Computed values

## F2Pb (space group P41212, #92)
DFT (LDA) results
cell volume per atom: 16.4 A^3/atom
measured: F2Pb (Fm-3m): volume = 18.02 Å³/atom (diffraction)

## IMn2P (space group Cm, #8)
DFT-PBE results
cell volume per atom: 20.5 A^3/atom

## N4TaTi2Zr (space group C2/m, #12)
SevenNet-l3i5 (machine-learned potential) results
cell volume per atom: 10.5 A^3/atom

## AlBa2OsS6 (space group Fm-3m, #225)
TPSS results
cell volume per atom: 21.6 A^3/atom

## BiCu4In (space group P-6m2, #187)
PET-OMat-S (machine-learned potential) results
cell volume per atom: 17.1 A^3/atom

## Na2O4SnSr (space group P-6m2, #187)
DFT-PBE results
cell volume per atom: 16.5 A^3/atom

## C54 Ge2Ti (space group Fddd, #70)
DFT (r2SCAN) results
cell volume per atom: 15.8 A^3/atom
measured: volume = 15.97 Å³/atom (diffraction)

## orthorhombic ZnGeN2 (space group Pna21), +2% biaxial strain in the (001) plane
DFT-PBE results
cell volume per atom: 12.1 A^3/atom
measured: unstrained ZnGeN2 (Pna21): volume = 11.40 Å³/atom (diffraction)

## Al3Ga3O12W (space group R3, #146)
PET-OMat-S+D3(BJ) (machine-learned potential) results
cell volume per atom: 9.7 A^3/atom

## Hg4ZnSe5 (space group R3m)
BLYP results
cell volume per atom: 30.1 A^3/atom

## thortveitite-type In2Ge2O7 (space group C2/m), -0.8% uniaxial strain along [100]
PET-OMat-S (machine-learned potential) results
cell volume per atom: 13.5 A^3/atom
measured: unstrained In2Ge2O7 (C2/m): volume = 12.73 Å³/atom (300 K, diffraction)

## ordered In0.5Ga0.5Te (space group I222, #23)
DFT-PBEsol results
cell volume per atom: 28.2 A^3/atom

## rock-salt CNb, (111) biaxial strain, ε = -1.5%
DFT-PBEsol results
cell volume per atom: 10.8 A^3/atom
measured: unstrained CNb (Fm-3m): volume = 11.16 Å³/atom (diffraction)

## MoP (space group P-6m2, #187), at 10 GPa
rSCAN results
cell volume per atom: 13.8 A^3/atom
measured: MoP (P-6m2) at ambient pressure: volume = 14.35 Å³/atom (diffraction)

## MnS (space group P4/nmm, #129), at 2 GPa
DFT-PBEsol results
cell volume per atom: 15.5 A^3/atom
measured: MnS (F-43m) at ambient pressure: volume = 21.95 Å³/atom (diffraction)

## ordered Sn0.1Ge0.9 (space group Imm2, #44)
DFT-PBE results
cell volume per atom: 25.1 A^3/atom